Computed values

When AlNiCo<sub>2</sub> in P-6m2 is calculated with MACE-MPA-0 (machine-learned potential), the lowest optical phonon at the zone centre (negative if imaginary) is 105.9 cm⁻¹.
When RuIrSi4 in R-3m is calculated with PET-OMat-S (machine-learned potential), the elastic constant C44 is 41.62 GPa, the Poisson's ratio (Hill average) is 0.376, the longitudinal speed of sound in a polycrystal is 5.717 km/s, the transverse speed of sound in a polycrystal is 2.549 km/s and the elastic Debye temperature is 343.1 K.
When ordered YTa<sub>0.5</sub>Nb<sub>0.5</sub>O<sub>4</sub> in P2 is calculated with MACE-MPA-0+D3(BJ) (machine-learned potential), the volume is 12.5 Å³ per atom.
We ran rVV10 on WSnTe4 in P3m1 and found that its density of states within about 0.2 eV of the Fermi level is 0.700 states/eV per atom.
When RuZrC in P-62m is calculated with PET-MAD-S 1.6 (machine-learned potential), the energy of formation is -0.41 eV per atom.
When HfMoN2 in P4/mmm is calculated with DFT-r2SCAN, the density of states within about 0.2 eV of the Fermi level is 0.619 states/eV per atom and the mean Fermi velocity is 4.941 10⁵ m/s.
We ran DFT-r2SCAN on ordered In<sub>0.2</sub>Ga<sub>0.6</sub>Al<sub>0.2</sub>P in R3m (+0.75% biaxial strain in the (0001) plane) and found that its calculated smallest direct gap is 1.530 eV.
When ordered Al<sub>0.5</sub>Ga<sub>0.5</sub> in P4/mmm is calculated with DFT-PBE (remark: without LO-TO splitting), the top optical phonon is 235 cm⁻¹.
When CrScH<sub>2</sub> in Pmmm (+2% uniaxial strain along [001]) is calculated with MACE-MPA-0 (machine-learned potential), the volume is 10.5 Å³ per atom.
When AlYO<sub>3</sub> in Imma (+0.75% uniaxial strain along [001]) is calculated with LAK, the calculated band gap is 5.08 eV.
When B<sub>2</sub>NP in R3m is calculated with DFT-r2SCAN, the calculated smallest direct gap is 1.624 eV.
When InCu<sub>2</sub>ScO<sub>4</sub> in P-3m1 (+2% uniaxial strain along [1-100]) is calculated with MACE-MPA-0+D3(BJ) (machine-learned potential), the energy relative to the unstrained cell is 2.407 meV/atom and the uniaxial stress, positive in tension is 2.853 GPa.
When WNiO<sub>4</sub> in Cmmm (spins alternating (010) planes) is calculated with DFT (LDA) (remark: doubtful: it includes the strain energy of another functional's geometry), the energy relative to the ferromagnetic start is 9.48 meV per Ni atom.
We ran DFT-HSE06 on Ti<sub>2</sub>HfSr<sub>3</sub>O<sub>9</sub> in P4/mmm and found that its calculated smallest direct gap is 3.558 eV.
When GaIn<sub>2</sub>NAs<sub>2</sub> in P3m1 is calculated with DFT-r2SCAN (remark: doubtful: the cell is unstable against strain in DFT), the elastic constant C11 is 36.91 GPa, the elastic constant C12 is 120.0 GPa, the elastic constant C13 is 44.70 GPa, the elastic constant C33 is 158.3 GPa and the elastic constant C44 is 26.27 GPa.
When Mo<sub>2</sub>GaLiO<sub>8</sub> in P-1 is calculated with DFT-r2SCAN (remark: doubtful: two programs disagree under PBEsol), the lattice constant c is 7.309 Å. In the lab, it shows a = 6.723, b = 7.098, c = 7.258 Å (single crystal, 293 K, single-crystal diffraction, on the paper's own axes).
We ran DFT-PBE on AuAgGa2 in Fm-3m (on the lattice of AuScGa2) and found that its mean distance to the nearest neighbour is 2.856 Å and its mean distance from the Ag site to its 8 nearest neighbours is 2.856 Å.
When Cu<sub>2</sub>H in C2/m is calculated with DFT-PBE, the density of states within about 0.2 eV of the Fermi level is 0.168 states/eV per atom and the mean Fermi velocity is 9.084 10⁵ m/s.
We ran DFT-PBEsol on ordered In<sub>0.25</sub>Ga<sub>0.25</sub>Sc<sub>0.5</sub>N in P3m1 (P3m1 order with 30% unlike pairs) and found that its energy of formation is -1.00 eV per atom.
We ran MACE-MPA-0 (machine-learned potential) on η2-CuAl in C2/m (started as C2/m) and found that its volume is 14.0 Å³ per atom. In experiments on it, the volume is 14.03 Å³/atom (diffraction).
When Bi3SbTe6 in Cm (+2% biaxial strain in the (100) plane) is calculated with PBE+D3(BJ), the lattice constant a is 19.84 Å, the lattice constant b is 4.444 Å, the lattice constant c is 7.705 Å, the density is 7.465 g/cm³, the mean distance to the nearest neighbour is 3.087 Å and the shortest distance from Bi to its first shell of neighbours is 3.073 Å.
When NiCo<sub>4</sub>Mn<sub>5</sub> in P4/mmm is calculated with DFT-PBEsol, the lattice constant a is 2.826 Å, the lattice constant c is 14.09 Å, the density is 8.396 g/cm³ and the mean distance to the nearest neighbour is 2.442 Å.
When TaWS<sub>4</sub> in P-6m2 is calculated with DFT (LDA), the calculated band gap is 0.00 eV.
We ran MACE-MPA-0+D3(BJ) (machine-learned potential) on SnPbO<sub>3</sub> in Cmcm (on the lattice of PbGeO3) (remark: without LO-TO splitting) and found that its top optical phonon is 744 cm⁻¹.
When yellow InI<sub>3</sub> is calculated with HSE06@PBE, the calculated smallest direct gap is 3.033 eV.
We ran PBE+U on Mn<sub>4</sub>MoBa<sub>5</sub>O<sub>15</sub> in Cmmm and found that its volume is 13.3 Å³ per atom.
We ran DFT-PBEsol on Li4AsCl in R-3m and found that its calculated band gap is 0.33 eV.
We ran DFT-PBEsol on SnCdCaH<sub>2</sub> in P3m1 (remark: without LO-TO splitting) and found that its top optical phonon is 1279 cm⁻¹.
When Ti<sub>2</sub>SnPbO<sub>6</sub> in P4/mmm is calculated with MACE-MPA-0 (machine-learned potential) (remark: without LO-TO splitting), the top optical phonon is 645 cm⁻¹.
When ordered AlSeCl<sub>0.5</sub>Br<sub>0.5</sub> in Pmm2 (-2.4% biaxial strain in the (001) plane) is calculated with PET-MAD-S 1.6+D3(BJ) (machine-learned potential), the energy relative to the unstrained cell is 11.49 meV/atom and the mean in-plane stress, positive in tension is -3.487 GPa.
When TiO<sub>2</sub> in P3<sub>2</sub>21 (+2.4% biaxial strain in the (11-20) plane, other dimensions held) is calculated with Buckingham (force field), the energy relative to the unstrained cell is 12.34 meV/atom and the mean in-plane stress, positive in tension is 3.715 GPa.
When niccolite (NiAs) is calculated with PET-MAD-S 1.6 (machine-learned potential), the volume is 14.0 Å³ per atom. Measurements on NiAs (P63/mmc) find a volume of 14.07 Å³/atom (diffraction).